Within DFT (LDA), Ca2NCl (#166) is found to have an electron effective mass m* of 0.55 m_e.
Pb3Sn2ZnTe6 (#12) was studied in DFT (r2SCAN) (remark: doubtful), where its electron effective mass m* equals 0.18 m_e.
Sc2BiSbSe6 (Cm) was studied in rVV10, where its electron effective mass m* equals 0.42 m_e.
PbSnS2 (#38) was studied in v2-sregTM, where its electron effective mass m* equals 0.22 m_e.
Rb3PoF (#221) was studied in DFT (r2SCAN), where its electron effective mass m* equals 0.23 m_e.
Within DFT-PBEsol, ZnTe (#216) ([110]–[001] shear strain: +3.6%) is found to have an electron effective mass m* of 0.08 m_e. Measurements on unstrained ZnTe (F-43m) find an electron mass of 0.13 m_e.
Within DFT (r2SCAN), ScSiGeTaO8 (I-4m2) (+2.4% biaxial strain in the (001) plane, other dimensions held) (remark: doubtful) is found to have an electron effective mass m* of 2.36 m_e.
C4H12Br4FeAs (F-43m) (at 2 GPa) was studied in r²SCAN+rVV10 (remark: doubtful), where its electron effective mass m* equals 6.47 m_e.
Within rev-vdW-DF2, AsNS2Cl6 (#71) is found to have an electron effective mass m* of 0.51 m_e.
Within PBEsol+D3(BJ), AgNCO (P21/m) (remark: doubtful) is found to have an electron effective mass m* of 1.73 m_e.
Al2SSeTe (#8) was studied in vdW-DF2, where its electron effective mass m* equals 0.26 m_e.
InGe3O6H3 (#160) was studied in DFT (r2SCAN), where its electron effective mass m* equals 1.27 m_e.
Rb2CaSe2O8 (R-3m) (on the lattice of Rb2PbSe2O8) was studied in DFT-PBEsol, where its electron effective mass m* equals 0.50 m_e.
Within DFT (LDA), ScGe3O6H3 (#160) is found to have an electron effective mass m* of 0.84 m_e.
ThRhP (#216) was studied in TASK, where its electron effective mass m* equals 0.38 m_e.
YCuSTe (#166) was studied in DFT-PBEsol (remark: doubtful), where its electron effective mass m* equals 0.52 m_e.
Within SCAN+rVV10, rhombohedral KNbO3 (#160) is found to have an electron effective mass m* of 0.75 m_e.
Ca2CdPSb (Cmc21) (-0.5% uniaxial strain along [100]) was studied in DFT-PBEsol (remark: doubtful), where its electron effective mass m* equals 0.28 m_e.
Within HSE06+D3, POBr3 (#31) (with the lattice vectors of POCl3) is found to have an electron effective mass m* of 1.31 m_e.
Within DFT-PBEsol, ordered Cs0.4Na0.6Br (#12) is found to have an electron effective mass m* of 0.34 m_e.
Within rev-vdW-DF2, As2S3 (#11) (remark: doubtful) is found to have an electron effective mass m* of 0.20 m_e.
Within hybrid DFT (HSE06), Cs2NiBr5 (#123) (remark: doubtful) is found to have an electron effective mass m* of 2.84 m_e.
Within hybrid DFT (HSE06), IrBiS (P213) (-3.6% uniaxial strain along [001]) is found to have an electron effective mass m* of 0.96 m_e.
Within r²SCAN-L, Li7TaO6 (#146) (ε_biax = +0.5% in the (10-10) plane) (remark: doubtful) is found to have an electron effective mass m* of 2.68 m_e.
Cs2KCoC6N6 (#225) was studied in rSCAN (remark: doubtful), where its electron effective mass m* equals 5.58 m_e.
ZnAl2Se4 (R-3m) (+3% biaxial strain in the (0001) plane) was studied in r²SCAN+D3(BJ), where its electron effective mass m* equals 0.18 m_e.
C10H6Tl2F4N4 (#12) was studied in rVV10, where its electron effective mass m* equals 2.15 m_e.
Cd2Zn4S2TeSe3 (Cm) (-1% uniaxial strain along [001]) was studied in DFT (r2SCAN), where its electron effective mass m* equals 0.13 m_e.
Within DFT (r2SCAN), Ba2AcLaO4I2 (#8) (remark: doubtful) is found to have an electron effective mass m* of 0.52 m_e.
Within OFR2, CO2 phase III (at a pressure of 8 GPa) is found to have an electron effective mass m* of 1.19 m_e.
PbSrSTe (R3m) was studied in MS1, where its electron effective mass m* equals 0.24 m_e.
C14H16N2Se6 (#2) (at a pressure of 4 GPa) was studied in TM, where its electron effective mass m* equals 1.53 m_e.